CaPd2As2 (I4/mmm) | LDA | volume 18.1 Å^3/atom
ErNbMo4 (F-43m) | PBEsol | average DOS within approximately ±0.2 eV of the Fermi level 3.190 states/eV per atom | DOS spin polarization near E_F -82.24 % | maximum site-projected spin moment 2.616 μ_B
Fe3Si (Fm-3m) | PET-OMat-S (machine-learned potential) | bulk modulus 191 GPa
GeTi2O6 (C2) | mBJ (remark: doubtful) | directionally averaged hole effective mass (harmonic mean) 3.663 m_e
CdHgBe3Se5 (Imm2), +2.4% uniaxial strain along [100] | PBE | theoretical E_gap 1.11 eV
HfZrGe2O8 (I-4) | MACE-MPA-0+D3(BJ) (machine-learned potential) | elastic stiffness constant C44 77.61 GPa | VRH Poisson's ratio 0.312 | aggregate compressional wave velocity V_P 6.964 km s⁻¹ | aggregate shear-wave velocity V_S 3.641 km s⁻¹ | Debye temperature from elastic constants 553.0 K
ordered Cd0.5Zn0.5Cl2, free-standing 2D crystal, strained +0.5% along both in-plane axes | PW91 | ionization energy 7.94 eV
TiNb (Pmm2) | PET-MAD-S 1.6 (machine-learned potential) | volume 17.7 Å^3/atom
Ba2ZrTiO6 (Pmm2), 6 GPa | PBE | theoretical smallest direct gap 2.638 eV
NaSb (P2_1/c), (100) biaxial strain, ε = -2.4% | PBE+D3(BJ) | theoretical E_gap 0.31 eV [experiment: unstrained NaSb (P21/c): band gap = 0.82 eV]
CsTaS3 (P6_3mc), (0001) biaxial strain, ε = -2% | rev-vdW-DF2 | theoretical E_gap 0.43 eV
Zr2CrN (P63/mmc) | RPBE | average DOS within approximately ±0.2 eV of the Fermi level 0.581 states/eV per atom | DOS spin polarization near E_F 6.27 % | maximum site-projected spin moment 2.611 μ_B
InAl2P3 (Pmm2), (010) biaxial strain, ε = -3.6% | PBE | lowest zone-center optical phonon frequency (negative if imaginary) 59.51 cm^-1
ScPb2BiS6 (Fm-3m) | PET-OMAD-S (machine-learned potential) | formation energy per atom -0.33 eV/atom
SnGe4Si (C2) | PBEsol | volume 21.5 Å^3/atom
CdI2-type hafnium diselenide | optB88-vdW | theoretical E_gap 0.47 eV [experiment: band gap = 1.13 eV]
MnCo2Ge (Fm-3m), constrained to the MnCo2Si lattice | PBEsol | average nearest-neighbor distance 2.407 Å | mean distance between the germanium site and the 8 closest atoms 2.407 Å
perovskite BaZrS3 (Pnma), +2% biaxial strain in the (100) plane | r²SCAN (remark: doubtful) | static relative permittivity 32.7 [experiment: unstrained BaZrS3 (distorted perovskite (GdFeO3 type), Pnma): static permittivity = 80 (single crystal, impedance spectroscopy)]
MgCdZnO3 (P3m1) | MACE-MPA-0+D3(BJ) (machine-learned potential) | lowest zone-center optical phonon frequency (negative if imaginary) 50.02 cm^-1
ordered Nb0.5Ta0.5N (Imm2) | r²SCAN | volume 10.8 Å^3/atom
W3MoGeSi7 (Cm), (001) biaxial strain, ε = +1.2% | PBEsol | volume 13.8 Å^3/atom
ZrSSe (P3m1) | PET-OMAD-S+D3(BJ) (machine-learned potential) | volume 21.5 Å^3/atom
Sr2AsH (P4/mmm) | PBEsol (remark: doubtful) | average DOS within approximately ±0.2 eV of the Fermi level 0.054 states/eV per atom
MnCr2S4 (manganese thiochromite) (C2/m), uniaxially strained by +2.4% along [010] | PBEsol | net magnetic moment μ 0.15 Bohr magnetons per atom [experiment: unstrained MnCr2S4 (Fd-3m): saturation moment per atom = 0.1857 μB (powder, 4.2 K, magnetisation)]
cubic GeTe (Fm-3m) | r2SCAN+rVV10 | formation energy per atom -0.02 eV/atom [experiment: GeTe (R3m): formation enthalpy = -49.5 kJ/mol (powder, 298 K)]
ordered Mg0.4Zn0.6O (R-3m), uniaxially strained by +1% along [11-20] | rigid-ion Morse (force field) | volume 9.3 Å^3/atom
hexagonal tantalum diboride | MACE-MPA-0 (machine-learned potential) (remark: without LO-TO splitting) | highest phonon wavenumber at q = 0 (without LO–TO splitting) 740 cm^-1
Cs2LiGaI6 (P4/mmm) | PET-MAD-S 1.6 (machine-learned potential) | lowest zone-center optical phonon frequency (negative if imaginary) -100.2 cm^-1
ZnCdSe2 (P3m1), +1.2% biaxial strain in the (0001) plane | MACE-MPA-0 (machine-learned potential) | volume 27.3 Å^3/atom
RbCl (rubidium chloride) (P6_3/mmc) | PBE | lowest zone-center optical phonon frequency (negative if imaginary) 42.34 cm^-1
reidite (ZrSiO4) (I41/a), -1% biaxial strain in the (001) plane | SevenNet-0+D3(BJ) (machine-learned potential) | volume 9.9 Å^3/atom [experiment: unstrained ZrSiO4 (I41/a): volume = 9.81 Å³/atom (diffraction)]
NaLaSi4 (Pmmm) | PET-OMat-S (machine-learned potential) | formation energy per atom -0.23 eV/atom